## C54 Si₂Ti, +1.2% strain applied along the [100] axis
PET-OMAD-S (machine-learned potential) results
average volume per atom: 13.9 Å³/atom
experiment: unstrained Si2Ti (Fddd): volume 14.14 Å³/atom (diffraction)

## wurtzite AsGa [P6₃mc], +1.2% strain applied along the [112̄0] axis
PBEsol results
average volume per atom: 22.8 Å³/atom
experiment: unstrained AsGa (F-43m): volume 22.59 Å³/atom (diffraction)

## BiO₆Pb₂Sc [Imm2]
SevenNet-0 (machine-learned potential) results
average volume per atom: 15.1 Å³/atom

## Fe₂Mn₃Pt₃ [P4̄m2]
PET-OMat-S (machine-learned potential) results
remark: not the ground state
average volume per atom: 13.7 Å³/atom

## ordered InP₀.₇₅As₀.₂₅ [Amm2]
optB88-vdW results
average volume per atom: 27.7 Å³/atom

## CP₂W₃ [R32]
r2SCAN results
average volume per atom: 13.1 Å³/atom

## FeNi2 [I4/mmm], +2.4% biaxial strain in the (001) plane
r2SCAN results
average volume per atom: 11.2 Å³/atom

## ReS₄Sn [P3m1], at 0.5 GPa
rev-vdW-DF2 results
average volume per atom: 20.3 Å³/atom

## AlInNSb [R3m]
PBEsol results
average volume per atom: 21.4 Å³/atom

## cinnabar-type HgTe
PBE results
average volume per atom: 33.7 Å³/atom
experiment: HgTe (F-43m): volume 33.85 Å³/atom (diffraction)

## HfPtSe₂Te₂ [P2/m], at 6 GPa
MACE-MPA-0 (machine-learned potential) results
average volume per atom: 23.3 Å³/atom

## c-Si
r2SCAN results
average volume per atom: 20.2 Å³/atom
experiment: volume 20.02 Å³/atom (300 K, diffraction)